Q: What does DFT (r2SCAN) give for MnNa<sub>6</sub>Te<sub>4</sub> [P6<sub>3</sub>mc, #186]?
A: The atomic volume is 31 Å³ per atom.
Measurements on it find a volume of 31.36 Å³/atom (diffraction).

Task: estimate the DFT (r2SCAN) result for Cr<sub>3</sub>Cu<sub>3</sub>I<sub>4</sub>S<sub>4</sub> [R3m, #160].
Answer: atomic volume 22 Å³ per atom

Task: estimate the DFT (PBE) result for Cl<sub>5</sub>Cs<sub>3</sub>Ni [I4/mcm, #140].
Answer: atomic volume 37 Å³ per atom

Task: estimate the DFT (PBE) result for C<sub>5</sub>SiTi<sub>4</sub> [I4/m, #87].
Answer: atomic volume 10 Å³ per atom

Task: estimate the DFT (r2SCAN) result for SrNi2Ga3 [P6/mmm].
Answer: atomic volume 17 Å³ per atom

Task: estimate the DFT (r2SCAN) result for Be<sub>4</sub>CoNb [P6/mmm, #191].
Answer: atomic volume 10 Å³ per atom

Q: What does r2SCAN+rVV10 give for BaPo<sub>2</sub> [I4/mcm, #140]?
A: The atomic volume is 42 Å³ per atom.

Q: What does r2SCAN+D4 give for (C<sub>2</sub>H<sub>2</sub>NCl<sub>3</sub>)(Cl<sub>2</sub>) [P-1, #2]?
A: The atomic volume is 19 Å³ per atom.

Task: estimate the DFT (PBE) result for GeIr<sub>2</sub>Ti<sub>3</sub>V<sub>2</sub> [P-4m2, #115].
Answer: atomic volume 15 Å³ per atom

Q: What does r2SCAN+U give for Ni6SeO8 [Fm-3m]?
A: The atomic volume is 10 Å³ per atom.

Q: What does DFT (r2SCAN) give for Na<sub>2</sub>Sn<sub>5</sub>Zn [C2, #5]?
A: The atomic volume is 28 Å³ per atom.

Q: What does DFT (PBE) give for PdSbTm [F-43m, #216]?
A: The atomic volume is 23 Å³ per atom.

Task: estimate the r2SCAN+rVV10 result for Au<sub>3</sub>KTe<sub>2</sub> [P-3m1, #164].
Answer: atomic volume 31 Å³ per atom

Task: estimate the DFT (r2SCAN) result for Cd<sub>2</sub>P<sub>3</sub>RbSn [Ama2, #40] (without spin polarization).
Answer: atomic volume 28 Å³ per atom

Task: estimate the DFT (r2SCAN) result for Cl<sub>6</sub>LiMgRh [R3, #146].
Answer: atomic volume 22 Å³ per atom

Q: What does DFT (r2SCAN) give for MnCo3 [R-3m]?
A: The atomic volume is 12 Å³ per atom.

Q: What does r2SCAN+rVV10 give for K2LiVP2 [Ibam]?
A: The atomic volume is 23 Å³ per atom.

Q: What does DFT (r2SCAN) give for CuB2AsS2 [I-4m2]?
A: The atomic volume is 14 Å³ per atom.

Q: What does r2SCAN+rVV10 give for ClF<sub>5</sub>Sc<sub>2</sub> [Imm2, #44]?
A: The atomic volume is 16 Å³ per atom.

Q: What does r2SCAN+rVV10 give for As<sub>3</sub>Cs<sub>3</sub>In<sub>2</sub>Pd [P-62m, #189]?
A: The atomic volume is 34 Å³ per atom.

Q: What does DFT (r2SCAN) give for Mo<sub>2</sub>Si<sub>6</sub>V [I4/mmm, #139] (without spin polarization)?
A: The atomic volume is 13 Å³ per atom.

Task: estimate the hybrid DFT (HSE06) result for CoFeF6 [R-3].
Answer: atomic volume 13 Å³ per atom

Q: What does LAK give for AlLi<sub>6</sub>P<sub>3</sub> [Cm, #8]?
A: The atomic volume is 15 Å³ per atom.

Q: What does DFT (r2SCAN) give for BaBiHfKO<sub>6</sub> [F-43m, #216]?
A: The atomic volume is 14 Å³ per atom.

Task: estimate the DFT (r2SCAN) result for Au3IBr [Cmcm].
Answer: atomic volume 30 Å³ per atom

Task: estimate the DFT (r2SCAN) result for CuFe<sub>2</sub>KSe<sub>4</sub> [P2, #3].
Answer: atomic volume 27 Å³ per atom

Task: estimate the DFT (r2SCAN) result for VFeCoBe [P42/mmc].
Answer: atomic volume 10 Å³ per atom

Q: What does optB86b-vdW give for AuBrI [P-1, #2]?
A: The atomic volume is 31 Å³ per atom.

Q: What does DFT (r2SCAN) give for Hg<sub>2</sub>Ir<sub>3</sub>Zn [P4/mmm, #123]?
A: The atomic volume is 16 Å³ per atom.

Q: What does DFT (r2SCAN) give for BCuS<sub>3</sub>Zn [Cc, #9]?
A: The atomic volume is 16 Å³ per atom.

Q: What does DFT (PBE) give for HfLa<sub>2</sub>O<sub>4</sub>Te [P4/mmm, #123]?
A: The atomic volume is 18 Å³ per atom.

Task: estimate the r2SCAN+rVV10 result for HgIn<sub>2</sub>S<sub>3</sub>Se [P2<sub>1</sub>/m, #11].
Answer: atomic volume 26 Å³ per atom